DFT results

With DFT-PBE, we obtain for Heusler Fe2MnSi (remark: in its own antiferromagnetic order) a net magnetization of 0.00 μB per atom. Experiment gives it a saturation moment per atom of 0.525 μB (magnetization).

With revPBE, we obtain for Eu3In2P4 (space group Pnnm) a net magnetization of 2.32 μB per atom.

With DFT-r2SCAN, we obtain for full-Heusler Co2MnSn a net magnetization of 1.30 μB per atom. As measured, it has a saturation moment per atom of 1.27 μB (saturation magnetisation).

Calculations on Heusler Pd2MnSn with PBE0 yield a net magnetization of 1.16 μB per atom. Experimentally, it has a net moment of 1.06 μB/atom.

With revPBE+D3, we obtain for perovskite NaOsO3 (remark: in its own antiferromagnetic order) a net magnetization of 0.00 μB per atom.

Calculations on perovskite potassium copper fluoride (space group I4/mcm) with MS2 (remark: in its own antiferromagnetic order) yield a net magnetization of 0.00 μB per atom.

With B3LYP, we obtain for PrNi5 (space group P6/mmm) (remark: 4f moments left out) a net magnetization of 0.38 μB per atom.

With vdW-DF3-opt2, we obtain for AlB2-type vanadium diboride a net magnetization of 0.00 μB per atom.

Calculations on Ca3Fe2Si3O12 (space group Ia-3d) with revTPSS (remark: in its own antiferromagnetic order) yield a net magnetization of 0.00 μB per atom.

With rev-vdW-DF2, we obtain for CuCd(SeO3)2 (space group P21/c) (remark: in its own antiferromagnetic order) a net magnetization of 0.00 μB per atom.

Calculations on chromium(III) oxychloride (space group Pmmn) with MS2 (remark: in its own antiferromagnetic order) yield a net magnetization of 0.00 μB per atom.

Calculations on orthorhombic CuGeO3 (space group Pmma) with HSE06+D3 (remark: in its own antiferromagnetic order) yield a net magnetization of 0.00 μB per atom.